{"compound": "Ca2 In1 Zn2", "space_group": "P4/mbm, tetragonal", "system": "Al substituting for In, site fraction 1/6", "method": "PET-OMat-S (machine-learned potential)", "substitution energy [eV]": 0.58}
{"compound": "Al3 As2 Sb1", "space_group": "Pmn2₁, orthorhombic", "method": "SCAN", "calculated largest E_g near the Fermi energy [eV]": 0.889, "calculated HOMO-LUMO gap [eV]": 0.889}
{"compound": "Ag1 F8 La2", "space_group": "C2/m, monoclinic", "method": "WC", "density of electronic states g(E) within roughly 0.4 eV on either side of the Fermi level [states/eV per atom]": 0.247}
{"compound": "1T-palladium diselenide", "space_group": "P3̄m1, trigonal", "method": "BEEF-vdW", "density of electronic states g(E) within roughly 0.2 eV on either side of the Fermi level [states/eV per atom]": 0.408, "average Fermi velocity [10⁵ m/s]": 5.410}
{"compound": "As1 Au1 Te4(010)", "space_group": "C2/m, monoclinic", "system": "6.3 Å thick film", "method": "r2SCAN", "surface energy per unit area [J/m2]": 0.22}
{"compound": "Ag1 Br4 H2 Rb1", "space_group": "I222, orthorhombic", "method": "PBEsol", "arithmetic mean of the Voigt and Reuss shear moduli [GPa]": 5.36, "VRH Young's modulus [GPa]": 14.00, "Poisson's ratio (Voigt–Reuss–Hill average)": 0.305, "longitudinal sound speed in the polycrystalline material [km/s]": 2.201, "aggregate shear-wave velocity V_S [km/s]": 1.166}
{"compound": "Au1 Ca3 Pd2", "space_group": "Cmmm, orthorhombic", "system": "neutral interstitial C, calculated in a cell of 24 atoms", "method": "r2SCAN+SOC", "density of electronic states g(E) within roughly 0.4 eV on either side of the Fermi level [states/eV per atom]": 0.398}
{"compound": "Cu3 Ge1 Mg2", "space_group": "P6₃/mmc, hexagonal", "system": "Ni substituting for Cu, site fraction 1/18", "method": "SevenNet-0 (machine-learned potential)", "substitution energy [eV]": -0.48}
{"compound": "N2 S1 Ti2(010)", "space_group": "Cmc2₁, orthorhombic", "system": "8.9 Å thick film", "method": "optB88-vdW", "valence band maximum below the vacuum level [eV]": 5.94}
{"compound": "C2 Mg1 Zr3", "space_group": "P6₃/mmc, hexagonal", "system": "neutral C self-interstitial, calculated in a cell of 36 atoms", "method": "r2SCAN+D3(BJ)-ATM", "density of electronic states g(E) within roughly 0.4 eV on either side of the Fermi level [states/eV per atom]": 0.474}
{"compound": "Ag4 Cu1", "space_group": "C2/m, monoclinic", "system": "neutral interstitial N, 30-atom simulation cell, Cu-rich chemical potentials", "method": "r2SCAN", "formation energy [eV]": 2.30}
{"compound": "Ga1 Y1", "space_group": "Cmcm, orthorhombic", "expt.": "volume = 23.79 Å³/atom (diffraction)", "method": "PBEsol", "volume per atom [Å³/atom]": 23.2}
{"compound": "In3Te", "space_group": "Pnma", "system": "(110) surface, 8.8 Å film", "method": "LDA", "E_vac − E_F [eV]": 4.10}
{"compound": "Au1 Co1 La6 Rh2", "space_group": "R3, rhombohedral", "system": "Ir substituting for Rh (next to 1 Au and 6 La), site fraction 1/8", "method": "PET-OMat-S (machine-learned potential)", "substitution energy [eV]": -0.17}
{"compound": "H6 Mn1 Na1 Rb2(112̄0)", "space_group": "P3̄m1, trigonal", "system": "11.9 Å thick film", "method": "revTPSS", "valence band maximum below the vacuum level [eV]": 1.93}
{"compound": "N1 Ti1 Zr2(010)", "space_group": "Immm, orthorhombic", "system": "8.1 Å thick film", "method": "PET-OMAD-S (machine-learned potential)", "surface energy per unit area [J/m2]": 1.75}
{"compound": "NaCdSbS3", "space_group": "C2/c", "system": "(001) surface, 16.5 Å film", "method": "HISS", "electron affinity χ [eV]": 2.48}
{"compound": "nickel disulfide(100)", "space_group": "Pnnm, orthorhombic", "system": "4.5 Å thick film", "method": "r2SCAN", "nearest-neighbor distance averaged over all atoms [Å]": 2.082, "distance between the top and bottom atomic planes of the slab [Å]": 3.831, "minimum interatomic distance [Å]": 2.030}
{"compound": "Fe3Co2Ni7", "space_group": "C2", "system": "(001) surface, 12.1 Å film", "method": "BEEF-vdW", "remark": "doubtful: it includes the strain energy of another functional's geometry", "surface energy per unit area [J/m2]": 2.14}
{"compound": "C40 CrSi2", "space_group": "P6222", "system": "V substituting for Cr, 1 in 9", "method": "r2SCAN+rVV10", "net spin magnetization integrated over the cell [μB]": 0.938, "highest spin moment of any atom [μB]": 0.279}
{"compound": "As2 Se1 Si1 Y4", "space_group": "I4̄m2, tetragonal", "system": "Sb substituting for As (site 2 of 2), site fraction 1/8", "method": "LDA", "density of electronic states g(E) within roughly 0.4 eV on either side of the Fermi level [states/eV per atom]": 0.200}
{"compound": "Cu4 Mo1 Pt6 W1", "space_group": "I4/mmm, tetragonal", "method": "LDA", "remark": "doubtful: it includes the strain energy of another functional's geometry", "E_f [eV atom⁻¹]": -0.22}
{"compound": "As3 Nb8 P5", "space_group": "Pmm2, orthorhombic", "system": "Ta substituting for Nb (site 8 of 8), 12.5% Ta doping", "method": "PBEsol", "density of electronic states g(E) within roughly 0.4 eV on either side of the Fermi level [states/eV per atom]": 0.264}
{"compound": "Cd1 Ge2 Na2 S6", "space_group": "Cc, monoclinic", "system": "Au substituting for Cd, site fraction 1/4", "method": "PBEsol0", "calculated largest E_g near the Fermi energy [eV]": 1.831, "calculated HOMO-LUMO gap [eV]": 1.615, "net spin magnetization integrated over the cell [μB]": 1, "highest spin moment of any atom [μB]": 0.286}